First-principles data

Q: What does r2SCAN+rVV10 give for tetragonal Ge2LaRh2 (I4/mmm)?
A: The ρ is 8.81 g/cc, the formation energy with respect to competing phases is -47 meV/atom, the atomization energy per atom is 5.77 eV per atom and the DOS(E_F) is 0.49 per eV per atom.

Q: What does r2SCAN meta-GGA give for MgBe2Cl6 (C2/c)?
A: The high-frequency dielectric constant is 2.91.

Q: What does r2SCAN+U give for rutile F2Ni?
A: The maximum on-site magnetic moment is 1.75 μB, the magnetisation μ_0M is 0.00 T and the energy by which FM order is favored over the best competing order is -20 meV per magnetic atom.
In the lab, it shows an ordered moment of 2 μB (rutile, for Ni).

Task: estimate the r2SCAN meta-GGA result for LiCa2AsO (Ima2).
Answer: volume 18.2 A^3/atom

Q: What does Boltzmann equation in PET-MAD, on a structure that the potential relaxed and DFT didn't give for monoclinic S4Sc2Sr (P2/m) (temperature: 300)?
A: The mean lattice thermal conductivity κ_L at 300 K (BTE, machine learning potential) is 5.07 W/mK, the lattice thermal conductivity along the most conductive direction at 300 K from the Boltzmann transport equation with a machine-learned potential is 6.60 W/mK, the MLIP-BTE phonon thermal conductivity at 300 K, minimised over all directions is 3.44 W/mK, the κ_L anisotropy (max/min) at 300 K from the phonon BTE with an ML potential is 1.92, the mean lattice contribution to the thermal conductivity at 300 K with all elements monoisotopic (Boltzmann equation, machine-learnt potential) is 5.09 W/mK and the MLIP-BTE average phonon linewidth normalized by frequency at 300 K is 1.5 %.

Q: What does r2SCAN, of the electrons alone, at long wavelengths give for cubic Na3O4P (P213)?
A: The refr. index is 1.512 and the linear birefringence is 0.000.
Experimentally, Na3O4P (P-421c) has a refractive index of 1.493 (at 589 nm, least principal value).

Q: What does r2SCAN+rVV10 give for monoclinic O2PbSr (P21/m) (remark: without LO-TO splitting)?
A: The highest optical phonon frequency at Γ is 567 cm⁻¹.

Task: estimate the r2SCAN meta-GGA result for tetragonal IKO3 (I-42m).
Answer: net spin moment 0.00 μB per atom

Q: What does r2SCAN+D4 give for tetragonal Br4I4Te4 (I-4)?
A: The net spin moment is 0.00 μB per atom.

Q: What does r2SCAN+D4 give for monoclinic Al2CI4N2 (C2/m)?
A: The calculated E_gap is 2.61 eV.

Q: What does anisotropic Eliashberg theory in r2SCAN give for CaYHg2 (Fm-3m)?
A: The T_c (anisotropic Eliashberg, r2SCAN) is 0.2 K.

Task: estimate the derived from a calculation of effective masses (r2SCAN on HSE06's structure, without spin-orbit coupling) result for rhombohedral KLuSe2 (R-3m).
Answer: electron–hole mass asymmetry at the r²SCAN level (larger mean mass divided by smaller) 1.32

Q: What does r2SCAN+rVV10 give for rhombohedral As3KMn4 (R-3m)?
A: The volume is 21.8 A^3/atom.

Task: estimate the r2SCAN meta-GGA result for tetragonal Ca2HgSr2 (I4/mmm).
Answer: plasma energy (minimum over polarisation directions) 3.55 eV, solar-weighted absorptance of a planar surface 28 %, plasmonic figure of merit −ε′/ε″ at 633 nm 1.95, reflectance at 633 nm 75 %, luminous transmittance in daylight (10 nm film) 64 % and polarization-dependent reflectance difference (633 nm) 11 points

Q: What does DD-r2SCANH give for cubic CaMgSi (F-43m)?
A: The difference between the lowest direct and fundamental band gaps (E_dir − E_g) in DD-r2SCANH is 0.57 eV.

Q: What does r2SCAN meta-GGA give for cubic AuRhSr2 (Fm-3m)?
A: The ρ is 7.78 g/cc, the formation energy with respect to competing phases is 128 meV/atom, the atomization energy per atom is 3.52 eV per atom and the DOS(E_F) is 0.31 per eV per atom.

Task: estimate the r2SCAN, with a core hole result for trigonal Ti2CH3 (P-3m1) (element: Ti).
Answer: average Ti 2p3/2 core-electron binding energy (CEBE) in the core-hole approach 454.56 eV and site-to-site spread in Ti 2p3/2 binding energy (max − min) 0.00 eV

Task: estimate the r2SCAN meta-GGA result for Rb2LiYBr6 elpasolite (Fm-3m).
Answer: optical dielectric constant calculated with r2SCAN 3.01

Task: estimate the r2SCAN+rVV10 result for hexagonal AsCa (P63/mmc).
Answer: volume 25.8 A^3/atom
As measured, AsCa (P-62m) has a volume of 26.39 Å³/atom (diffraction).

Task: estimate the HSE06 hybrid DFT result for trigonal Be2N3Ta (P-3m1).
Answer: calculated E_gap 1.55 eV

Q: What does r2SCAN+rVV10 give for orthorhombic Ag2I2TeZn (Pmn21)?
A: The volume is 32.0 A^3/atom.

Q: What does vdW-DF-cx give for tetragonal BaMgS4Sn (I-4)?
A: The volume is 27.1 A^3/atom.

Task: estimate the r2SCAN meta-GGA result for alpha-Zr (P63/mmc).
Answer: formation energy from the elements 0.01 eV per atom

Task: estimate the r2SCAN meta-GGA result for Pt2O3F2 (C2/c).
Answer: volume 11.0 A^3/atom

Q: What does r2SCAN meta-GGA give for tetragonal CFLa2 (I41/amd)?
A: The net spin moment is 0.00 μB per atom.

Q: What does r2SCAN meta-GGA give for cubic OsSbTi6 (Pm-3) (remark: the magnetic order is undecided)?
A: The net spin moment is 0.06 μB per atom.

Q: What does an independent-particle absorption spectrum (r2SCAN+rVV10, shifted to HSE06's gap) give for Na2PdC2 (P-3m1)?
A: The Δn(589 nm) is 1.278, the real refractive index (589 nm) is 3.44 and the calculated absorption onset relative to the band gap is 0.47 eV.

Task: estimate the r2SCAN meta-GGA result for tetragonal O12Rb4Re2W (I-42d).
Answer: formation energy from the elements -2.12 eV per atom

Task: estimate the HSE06 hybrid DFT result for triclinic F6GeHgRb (P-1).
Answer: volume 20.8 A^3/atom

Q: What does r2SCAN+rVV10 give for orthorhombic AsRbSe2 (Pbcm)?
A: The ρ is 4.25 g/cc and the atomization energy per atom is 3.03 eV per atom.

Q: What does phonons alone in r2SCAN, at 300 K give for tetragonal CaIrSi3 (I4mm)?
A: The electron λ_mfp (300 K, r2SCAN) is 5.4 nm.

Q: What does r2SCAN meta-GGA give for orthorhombic CaO6SrZr2 (Pmc21)?
A: The calculated smallest direct band-gap energy E_g,dir is 4.47 eV.